First-principles data

PBEsol run on ordered YTe0.5Se0.5 (No. 99), bromine replacing tellurium, 1 in every 8 substituted finished: substitution energy = 0.29 eV
r²SCAN run on TaSnS4 (P21/m), Nb substituting for Ta, 1 in 4 finished: N(E) within ~0.4 eV of E_F = 0.248 states/eV per atom
HSE12 run on Ga2Al2NP3 (P3m1), (11-20) surface, 9.2 Å film finished: CBM depth below vacuum = 3.37 eV
LDA run on titanium monotelluride(001) surface (No. 62), 10.0 Å thick finished: vacuum work function = 4.16 eV
HSE06 run on Mo5Ir4Rh (P4/mmm) finished: N(E) within ~0.4 eV of E_F = 0.397 states/eV per atom
PET-OMat-S+D3(BJ) (machine-learned potential) run on InGa5PAs5 (Pm), Al substituting for Ga (site 4 of 5), 1 in 10 finished: substitution energy = -0.24 eV
HSE06 run on ordered GeSb2S1.5Te2.5 (No. 8), indium replacing germanium (site 2 of 2), 1 in every 6 substituted (remark: doubtful: it includes the strain energy of another functional's geometry) finished: substitution energy = -0.50 eV
r²SCAN run on La2Cu2O5(100) surface (No. 12), 12.2 Å thick (remark: doubtful) finished: vacuum work function = 4.43 eV
HSE06@PBE run on ordered ZnS0.5Te0.5(11-20) surface (No. 160), 4.0 Å thick finished: calculated bandgap energy = 3.61 eV; vs experiment: bulk ZnS0.5Te0.5 (alloy): band gap 2.36 eV
r²SCAN run on palladium finished: volume per atom = 15.0 Å^3/atom; vs experiment: volume 14.75 Å³/atom (diffraction)
PBEsol run on TiCu2 (No. 227), palladium replacing copper, 1 in every 16 substituted finished: N(E) within ~0.4 eV of E_F = 1.112 states/eV per atom, spin polarization near the Fermi level = 33.76 %, total spin magnetic moment of the cell = 12.85 μ_B, maximum site-projected spin moment = 1.170 μ_B
r²SCAN run on Hf4AuGeN2 (No. 187), gallium replacing gold, 1 in every 4 substituted finished: unit-cell parameter a = 3.243 angstrom, lattice parameter c = 13.60 angstrom, ⟨d_NN⟩ (dopant site, 12-fold coordination) = 3.078 angstrom, volume change per atom = -0.123 %
r²SCAN run on MoCo5 (No. 167) finished: N(E) within ~0.4 eV of E_F = 0.957 states/eV per atom, spin polarization near the Fermi level = -48.35 %, maximum site-projected spin moment = 1.696 μ_B
LDA run on BiSb3Se4Cl4 (No. 8) finished: formation energy from the elements = -0.60 eV/atom
PBEsol run on La2RhPtP2(11-20) surface (No. 187), 6.2 Å thick finished: N(E) within ~0.2 eV of E_F = 0.796 states/eV per atom
r2SCAN+SOC run on SrPdIn2Ga2 (No. 36) finished: formation energy from the elements = -0.49 eV/atom
N12-SX run on padmaite (PdBiSe) finished: calculated bandgap energy = 0.00 eV; vs experiment: band gap 0 eV (a metal, no gap)
r2SCAN+D3(BJ) run on ordered Hf0.75Zr0.25S1.25Te0.75 (No. 6), neutral sulfur vacancy (site 2 of 5), 24-atom simulation cell (remark: doubtful: the moment doesn't fit the electron count, so bands are partly filled on this k-mesh) finished: total spin magnetic moment of the cell = 1.728 μ_B, maximum site-projected spin moment = 0.262 μ_B
HISS run on gadolinium pyrosilicate(010) surface (No. 14), 11.0 Å thick finished: calculated bandgap energy = 6.25 eV
HISS run on Ti2V3Fe (No. 166), neutral titanium on the vanadium site, 24-atom simulation cell finished: N(E) within ~0.4 eV of E_F = 0.712 states/eV per atom
r²SCAN run on Ir8Co(110) surface (No. 139), 11.4 Å thick finished: N(E) within ~0.2 eV of E_F = 1.077 states/eV per atom
HSE06 run on cadmium cyanamide (No. 166), thallium replacing cadmium, 1 in every 8 substituted finished: calculated widest gap in the density of states around E_F = 2.218 eV, calculated electronic gap between occupied and empty levels = 0.000 eV
PBEsol run on Y6RhZn5 (No. 65) finished: formation energy from the elements = -0.45 eV/atom
r²SCAN run on NaMn3O6(010) surface (No. 12), 4.2 Å thick finished: ionization energy = 5.63 eV